Computed values

Within HSE06@PBE, cubic SrCaSn₂O₆ in Fm3̄m is found to have a theoretical band gap of 2.86 eV.
A sheet of BiSbSeTe2 in C2/m (1 layer) was studied in LDA, where its EA equals 4.62 eV.
The (10-10) surface of wurtzite GaN in P63mc (8.3 Å film) was studied in Tersoff (force field), where its surface formation energy equals 1.83 J/m^2.
Within PBE, zincblende aluminum antimonide(110) (6.5 Å film) (remark: doubtful: it includes the strain energy of another functional's geometry) is found to have a surface formation energy of 0.57 J/m^2.
Nb substituting for V in V2AlO4 in I41/amd (1 in 8) was studied in PBE, where its cell length a equals 5.878 Å, its lattice parameter c equals 8.336 Å, its average distance from the impurity site to the 6 nearest atoms equals 2.145 Å and its relative change in volume per atom equals 1.421 %.
Sb at the Mo position in hexagonal TaMoO₄ in P6̄m2 (1 in 4) was studied in PBEsol (remark: doubtful), where its DOS within ~0.4 eV of EF equals 0.441 states/eV per atom.
Within PBEsol, Cl at the O position (site 6 of 8) in monoclinic HfTiV₂O₈ in Pm (12.5% Cl) is found to have a cell length a of 5.843 Å, a cell length b of 3.643 Å, a lattice parameter c of 9.761 Å, an average distance from the impurity site to the 2 nearest atoms of 2.347 Å and a relative change in volume per atom of 4.151 %.
Within PBE, the (010) surface of orthorhombic Ta₂O₅ (tantalum pentoxide) in Pmmn (19.5 Å film) is found to have a surface formation energy of 0.67 J/m^2.
orthorhombic In₅NP₃As in Imm2 was studied in r2SCAN, where its cell length a equals 4.093 Å, its cell length b equals 4.093 Å, its lattice parameter c equals 28.47 Å, its crystal density equals 5.264 g cm⁻³, its mean nearest-neighbor separation equals 2.467 Å and its separation of the closest pair of atoms equals 2.281 Å.
Within HSE06@PBE, rhombohedral InGaO₃(0001) in R3̄ (4.7 Å film) is found to have an EA of 3.52 eV.
An atomically thin sheet of Al₄Ga₂Se₃S₃ was studied in PBE (remark: doubtful), where its cell length b equals 19.20 Å.
Ni7Pt in Fm-3m was studied in revPBE, where its DOS within ~0.4 eV of EF equals 1.510 states/eV per atom, its spin polarization near the Fermi level equals -67.02 % and its maximum site-projected spin moment equals 0.753 μB.
Within PET-MAD-S 1.6 (machine-learned potential), Pb2SSe in P4/mmm is found to have an average volume per atom of 28.2 Å^3/atom.
monoclinic CoAl₅(001) in P2/m (6.5 Å film) was studied in PBEsol, where its work function φ equals 4.17 eV.
Sb at the Sn position in cubic Sn₃SiGe₄ in P4̄3m (1 in 12) was studied in LDA (remark: doubtful: it includes the strain energy of another functional's geometry), where its ΔE_sub equals 0.68 eV.
Within PBE+D3, a sheet of In2SeS in Pm (1 layer) is found to have an electron effective mass m* of 0.21 m₀.
Within HSE06@PBE, zincblende gallium phosphide(110) (11.7 Å film) is found to have a theoretical band gap of 1.87 eV. Experiment gives bulk GaP (F-43m) a band gap of 2.26 eV (300 K).
monoclinic Zr₃Ti₂N₅(100) in C2/m (10.6 Å film) was studied in PBEsol, where its work function φ equals 2.96 eV.
GeBiSbTe4 in Cm was studied in r2SCAN (remark: doubtful: it includes the strain energy of another functional's geometry), where its formation enthalpy equals -0.13 eV atom⁻¹.
Within EAM (force field), orthorhombic CuAl₇(110) in Pmmm (11.4 Å film) is found to have a surface formation energy of 1.00 J/m^2.
trigonal Co₂Al(112̄0) in P3̄m1 (5.9 Å film) was studied in PBEsol, where its work function φ equals 4.90 eV.
Within r2SCAN, tetragonal Ba₂ZrTiO₆ in P4mm is found to have a crystal density of 6.066 g cm⁻³, a mean nearest-neighbor separation of 2.142 Å, a cell length a of 5.764 Å, a lattice parameter c of 4.200 Å and an average nearest-neighbor distance around Ba (CN = 4) of 2.867 Å.
Within PBE0+D4, a neutral Al-on-In antisite defect (site 3 of 5) in rhombohedral In₅GaAlN₇ in R3m (42-atom cell) is found to have a theoretical maximum gap around the Fermi energy of 1.666 eV and a theoretical ε(lowest unoccupied) − ε(highest occupied) of 1.666 eV.
Sr2MoRuO6 in I4/m was studied in PBE, where its cell length a equals 5.597 Å, its lattice parameter c equals 7.980 Å, its crystal density equals 6.221 g cm⁻³, its mean nearest-neighbor separation equals 2.093 Å and its separation of the closest pair of atoms equals 1.947 Å.
Within PBEsol, MnP-type platinum silicide(100) (5.6 Å film) is found to have a DOS within ~0.2 eV of EF of 0.615 states/eV per atom.
CsCl-type cesium auride(110) (12.4 Å film) was studied in PET-OMAD-S (machine-learned potential), where its surface formation energy equals 0.17 J/m^2.
Within PBEsol, tetragonal HfVSi(100) in P4/nmm (5.4 Å film) is found to have a surface formation energy of 2.81 J/m^2.
Within LAK, monoclinic Zr₂Sn₂S₅Se₃ in Cm is found to have a theoretical maximum gap around the Fermi energy of 0.556 eV and a theoretical ε(lowest unoccupied) − ε(highest occupied) of 0.556 eV.
Within PET-OMAD-S (machine-learned potential), Hf3Si3N8 in R3 is found to have a bulk modulus of 155 GPa.
The (100) surface of tetragonal TlGaTe₂ (thallium gallium telluride) in I4/mcm (4.2 Å film) was studied in HSE06@PBE, where its theoretical direct band gap equals 1.293 eV.
Within PBEsol, Ga at the Al position in tetragonal InAlP₂ in P4̄m2 (1 in 8) is found to have a ΔE_sub of 0.40 eV.
A sheet of AlBN2 was studied in RPBE, where its valence band maximum below the vacuum level equals 5.22 eV.